Simulation summary

DFT-r2SCAN run on hexagonal Sc₄SeS₃ [P6₃/mmc] finished: bulk modulus = 102 GPa
DFT-r2SCAN run on tetragonal CoRh₄Ir₄ [I4/mmm] finished: mean Bader charge (Co) = 0.53 e, mean Bader charge (Rh) = 0.01 e, mean Bader charge (Ir) = -0.15 e
DFT-r2SCAN run on Ba2Zn5Al3 [P-4m2] (remark: metallic, and in good metals electrons carry most of the heat) finished: bulk over shear modulus = 2.05, longitudinal sound speed = 4.07 km/s, transverse sound speed = 2.21 km/s, mean sound speed = 2.46 km/s, Debye temperature = 260 K, minimum lattice thermal conductivity = 0.59 W/(m K)
DFT-r2SCAN run on tetragonal FeCoPt₂ [P4/mmm] finished: theoretical band gap = 0.00 eV
DFT-r2SCAN run on rhombohedral Zr₃Ru₄Al [R3̄m] finished: absorption of a small sphere in water (400 to 700 nm) = 8.3 μm²/μm³, absorption of a small sphere in water (700 to 1350 nm) = 4.2 μm²/μm³
r2SCAN+rVV10 run on monoclinic C₆H₄CuN₆O₂ [P2₁/m] finished: hole mass (along a) = 3.6 m_e, hole mass (along b) = 8.8 m_e
DFT-r2SCAN run on hexagonal Y₃RuIn₅ [P6̄2m] finished: states at the Fermi level per eV per atom of its element (Y 4d) = 0.55, states at the Fermi level per eV per atom of its element (Ru 4d) = 0.81, states at the Fermi level per eV per atom of its element (In 5s) = 0.030, states at the Fermi level per eV per atom of its element (In 5p) = 0.33
DFT-r2SCAN run on rhombohedral CuNiSeS [R3m] finished: electrons per atom (filled shells, S 3p) = 4.8, band centre from the Fermi level (filled shells, S 3p) = -3.88 eV
DFT-r2SCAN run on monoclinic Pd₃Ag₄Au₂ [C2/m] finished: mean Bader charge (Pd) = -0.08 e, mean Bader charge (Ag) = 0.16 e, mean Bader charge (Au) = -0.20 e
DFT-HSE06 run on hexagonal FrN₄ [P6/mmm] finished: theoretical band gap = 0.00 eV
DFT-r2SCAN run on ScIn2S4 [Imma] finished: reflectance (450 nm) = 24 %, reflectance (550 nm) = 15 %, reflectance (633 nm) = 12 %, reflectance (650 nm) = 13 %
DFT-r2SCAN run on orthorhombic YIrGa₄ [Cmcm] finished: interband ε2 (3 eV) = 17, interband ε2 (5 eV) = 7.6
r2SCAN+U run on trigonal ZnNiSnF₆ [P312] finished: distance to the next valence band of its spin = 0.10 eV
DFT-r2SCAN run on tetragonal Co₂FeGe [P4/mmm] finished: formation energy = -0.15 eV/atom [observed: Co2FeGe (Fm-3m): formation enthalpy -46 kJ/mol (give or take 0.022, at 298 K, by direct synthesis calorimetry)]
DFT-r2SCAN run on orthorhombic WCrB₂ [Amm2] finished: electrons per atom (filled shells, W 5d) = 4.9, band centre from the Fermi level (filled shells, W 5d) = -3.97 eV, electrons per atom (filled shells, Cr 3d) = 5.1, band centre from the Fermi level (filled shells, Cr 3d) = -2.56 eV, electrons per atom (filled shells, B 2p) = 2.6, band centre from the Fermi level (filled shells, B 2p) = -5.43 eV
DFT-r2SCAN run on tetragonal TiMoZn₂ [P4/mmm] finished: formation energy = -0.14 eV/atom
r2SCAN+rVV10 run on monoclinic C₁₄H₁₄O₇Zn [P2₁] finished: elastic constant (C11) = 26.3 GPa, elastic constant (C12) = 9.7 GPa, elastic constant (C13) = 19.4 GPa, elastic constant (C22) = 23.1 GPa, elastic constant (C23) = 11.1 GPa, elastic constant (C33) = 87.1 GPa
r2SCAN+rVV10 run on La3ScS6 [P21/m] finished: energy above hull = 57 meV/atom, cohesive energy = 5.96 eV/atom, density = 4.39 g/cm³
r2SCAN+U run on monoclinic Rb₂TlCeCl₆ [P2₁/c] finished: volume = 35.0 Å³/atom
DFT-r2SCAN run on orthorhombic YAg₂Zn₅ [Immm] finished: interband ε2 (3 eV) = 12, interband ε2 (5 eV) = 4.4
r2SCAN+rVV10 run on triclinic RbPuGe₂Br₈ [P1̄] finished: sizes of spin moments (with spin-orbit coupling, Pu) = 4.63 μB, net spin moment (with spin-orbit coupling) = 4.86 μB per formula unit
DFT-r2SCAN run on B2 ErAu finished: states at Fermi level with spin-orbit coupling = 0.46 per eV per atom
DFT-r2SCAN run on tetragonal PaSnN [P4/nmm] finished: magnetic moment = 0.25 μB/atom
DFT-r2SCAN run on orthorhombic Mg₄InSn₃ [Pmmm] finished: plasma frequency = 8.56 eV, rms Fermi velocity = 13.2 ×10⁵ m/s, resistivity times mean free path = 9.26 ×10⁻¹⁶ Ω m², lowest plasma frequency = 7.69 eV, highest plasma frequency = 9.09 eV, resistivity times mean free path along best axis = 8.56 ×10⁻¹⁶ Ω m²
DFT-r2SCAN run on cubic LiPtAl₂ [Fm3̄m] finished: states at the Fermi level = 0.23 per eV per atom
DFT-r2SCAN run on tetragonal ZrPd₇Ge₂ [I4/mmm] finished: mean Bader charge (Zr) = 1.84 e, mean Bader charge (Pd) = -0.40 e, mean Bader charge (Ge) = 0.46 e
DFT-r2SCAN run on tetragonal Ti₅NbSn₂ [P4̄m2] finished: field gradient Vzz (Nb) = 9.04 ×10²¹ V/m², field gradient's asymmetry (Nb) = 0.00, quadrupole coupling size (Nb) = 69.9 MHz, highest NQR line (Nb) = 11.7 MHz, field gradient Vzz (Sn) = -1.78 ×10²¹ V/m², field gradient's asymmetry (Sn) = 0.57
DFT-r2SCAN run on tetragonal TiRh₅Al₄ [P4/mmm] finished: bulk modulus = 213 GPa
DFT-r2SCAN run on MgZrZnGa [Pmmm] finished: formation energy = -0.40 eV/atom
DFT-r2SCAN run on orthorhombic Ni₅Pt₆Sb [Immm] finished: electrons per atom (filled shells, Sb 5p) = 3.3, band centre from the Fermi level (filled shells, Sb 5p) = -5.66 eV
r2SCAN shifted to the HSE06 gap run on monoclinic Rb₂PbHgO₄ [C2] finished: refractive index at 589 nm (at 6° from a) = 2.00, refractive index at 589 nm (along b) = 2.02, refractive index at 589 nm (nearly perpendicular to the ab plane) = 2.25
DFT-r2SCAN run on tetragonal Ba₅Cu₂In [I4/mcm] finished: theoretical band gap = 0.00 eV